cubic U3Si: calculated and measured properties

Volume: calculated: r²SCAN-L 19.57 Å³/atom; r2SCAN 19.07 Å³/atom; PBEsol+SOC 18.65 Å³/atom; PBEsol 18.46 Å³/atom; MS-PBEl 18.25 Å³/atom; MACE-MPA-0 (machine-learned potential) 19 Å³/atom; r²SCAN+SOC 19.26 Å³/atom; PBE 19.31 Å³/atom; PET-OMat-S (machine-learned potential) 19.19 Å³/atom; HSE06 18.8 Å³/atom | expt.: 20.52 Å³/atom (diffraction)
Lattice constant a: calculated: r2SCAN 4.241 Å; PBEsol 4.195 Å | expt.: 4.346 Å (δ', Cu3Au type, phase stable above 765 C)